Task: estimate the DFT-HSE06 result for ordered Zn0.25Hg0.75Te (R3m).
Answer: heat of formation -0.4 eV atom⁻¹

Q: What does DFT-r2SCAN give for zinc gallium oxide (Imma)?
A: The electron effective mass m* is 0.25 m_e.

Q: What does OFR2 give for GaSbNAs (Pmn21)?
A: The heat of formation is 0.1 eV atom⁻¹.

Task: estimate the PBEsol+DMFT result for Na2TiCrTe4 (P2/m).
Answer: largest long-lived d-shell local moment in the paramagnetic state 3.694 Bohr magnetons and highest instantaneous on-site magnetic moment of the d electrons 3.862 Bohr magnetons

Q: What does DFT (LDA) give for BaPt3Ni2 (P6/mmm) (remark: without LO-TO splitting)?
A: The maximum zone-center phonon frequency (no LO-TO splitting) is 271 cm⁻¹.

Task: estimate the MACE-MPA-0+D3(BJ) (machine-learned potential) result for Cs2SrMg2S4 (C2/m).
Answer: minimum optical phonon frequency ω_min at the Γ point (imaginary modes negative) 40.60 cm⁻¹

Q: What does RS-DDH give for low quartz (silicon(IV) oxide) ([1-100]–[0001] shear strain: +4.5%)?
A: The calculated band gap is 10.0 eV.
Experiment gives unstrained SiO2 (quartz, P3121) a band gap of 9.0 eV (approximate).

Q: What does AM05 give for ordered Mg0.2Cd0.4Hg0.4Te (I-4m2)?
A: The minimum optical phonon frequency ω_min at the Γ point (imaginary modes negative) is 19.38 cm⁻¹.

Task: estimate the PET-OMat-S (machine-learned potential) result for CrCo2Al (Fm-3m) ((001) biaxial strain, ε_∥ = +2%, ε_⊥ = 0).
Answer: ΔE vs. the undeformed cell 12.15 meV/atom and average in-plane stress (tensile positive) 8.102 GPa

Task: estimate the DFT-HSE06 result for W2IrRh (P4/mmm).
Answer: Debye characteristic temperature from elastic data 443.7 K

Task: estimate the DFT-PBEsol result for Cu6TaVSe8 (P-4m2).
Answer: heat of formation -0.5 eV atom⁻¹

Task: estimate the DFT-PBEsol result for BaSrAuBi (F-43m).
Answer: heat of formation -0.8 eV atom⁻¹

Q: What does DFT (LDA) give for Sr2MnO3 (Immm) ([010] axis strained uniaxially by +1%)?
A: The magnetic moment is 0.6 μB/atom.

Task: estimate the r2SCANh result for Al2NP (P3m1) (at a pressure of 7.5 GPa).
Answer: atomic volume 14 Å^3/atom

Q: What does PET-OMAD-S+D3(BJ) (machine-learned potential) give for MgCu2In2S5 (Cm) ((010)-plane biaxial strain: +3%) (remark: without LO-TO splitting)?
A: The maximum zone-center phonon frequency (no LO-TO splitting) is 373 cm⁻¹.

Q: What does DFT (LDA) give for CaH2CdO2Cl2 (P3m1) (remark: without LO-TO splitting)?
A: The maximum zone-center phonon frequency (no LO-TO splitting) is 3589 cm⁻¹.

Task: estimate the DFT-r2SCAN result for Ca3Pd2Au (P4/mmm).
Answer: DOS near E_F (about ±0.2 eV) 0.377 states/eV per atom

Q: What does DFT-r2SCAN give for MoP (P-6m2) (+1.5% shear strain between [11-20] and [1-100])?
A: The DOS near E_F (about ±0.2 eV) is 0.377 states/eV per atom, the ⟨v_F⟩ is 6.333 10⁵ m/s, the direction-averaged ω_p is 5.486 eV, the direction-averaged ρλ is 11.45 10⁻¹⁶ Ω m², the ΔE vs. the undeformed cell is 1.214 meV/atom and the shear stress is 1.787 GPa.

Task: estimate the B1WC result for Rb2SCl6 (Fm-3m) ([111] axis strained uniaxially by +1%).
Answer: calculated band gap 3.0 eV

Task: estimate the DFT-PBEsol result for ordered Mg0.5Zn0.5Se (I-42d).
Answer: hole effective mass (harmonic mean over directions) 0.350 m_e, modulus of rigidity (Hill average) 20.04 GPa, Hill Young's modulus E_H 53.72 GPa, ΔE (vs. P-4m2 phase) -5.24 meV/atom and Poisson's ratio (Voigt–Reuss–Hill average) 0.341

Q: What does DFT-PBEsol give for SnGeSi4 (P3m1) ([0001] axis strained uniaxially by -0.8%)?
A: The atomic volume is 22 Å^3/atom.

Task: estimate the DFT-PBEsol result for strontium dioxide (Cmcm) ([100] axis strained uniaxially by -1%).
Answer: atomic volume 17 Å^3/atom
When unstrained SrO2 (I4/mmm) is measured, the volume is 13.76 Å³/atom (diffraction).

Q: What does optB86b-vdW+SOC give for HfFe3Al2 (Cmmm)?
A: The DOS near E_F (about ±0.4 eV) is 1.035 states/eV per atom, the maximum local spin moment is 0.570 Bohr magnetons and the largest orbital moment magnitude on any atom is 0.040 Bohr magnetons.

Task: estimate the MS-B86bl result for WTaAl6 (C2/m).
Answer: DOS near E_F (about ±0.2 eV) 0.397 states/eV per atom

Q: What does PBEsol+SOC give for rhombohedral lanthanum iron oxide ([0001] axis strained uniaxially by -2%)?
A: The DOS near E_F (about ±0.2 eV) is 0.626 states/eV per atom, the maximum local spin moment is 3.080 Bohr magnetons and the largest orbital moment magnitude on any atom is 0.060 Bohr magnetons.
Experimentally, unstrained LaFeO3 (orthorhombic perovskite, Pnma) has an ordered moment of 4.4 μB (for Fe, neutron diffraction).

Q: What does r2SCAN+D3(BJ)-ATM give for KRbTl2O2 (Cm)?
A: The calculated band gap is 1.6 eV.

Q: What does DFT-r2SCAN give for HfV2 (I4/mmm)?
A: The in-plane ρλ product is 7.680 10⁻¹⁶ Ω m² and the c-axis resistivity–mean free path product is 14.28 10⁻¹⁶ Ω m².

Q: What does PET-OMAD-S (machine-learned potential) give for NaLiRb2S2 (C2)?
A: The heat of formation is -1.0 eV atom⁻¹.

Q: What does r2SCAN+SOC give for YInCu (I4mm)?
A: The atomic volume is 21 Å^3/atom.

Q: What does DD-RSH-CAM give for wurtzite cadmium(II) selenide (P63mc) (at a pressure of 2 GPa)?
A: The calculated minimum direct band gap is 1.829 eV.
In experiments on CdSe (P63mc) at ambient pressure, the band gap is 1.7 eV (300 K).

Q: What does DFT-PBEsol give for Sr2Cr3As2O2 (I-4m2) ((001)-plane biaxial strain: -1%)?
A: The DOS near E_F (about ±0.2 eV) is 0.554 states/eV per atom, the spin polarization near E_F is 49.45 %, the maximum local spin moment is 2.686 Bohr magnetons, the ΔE vs. the undeformed cell is 1.717 meV/atom and the average in-plane stress (tensile positive) is -1.380 GPa.
Experimentally, unstrained Sr2Cr3As2O2 (I4/mmm) has an ordered moment of 3.34 μB (for Cr, neutron powder diffraction).

Task: estimate the DFT-PBEsol result for Ca2AgCuS4 (C2/m).
Answer: modulus of rigidity (Hill average) 22.87 GPa, Hill Young's modulus E_H 60.37 GPa, Poisson's ratio (Voigt–Reuss–Hill average) 0.320, aggregate compressional wave velocity V_P 4.712 km/s, polycrystalline transverse sound velocity 2.424 km/s and Debye characteristic temperature from elastic data 296.5 K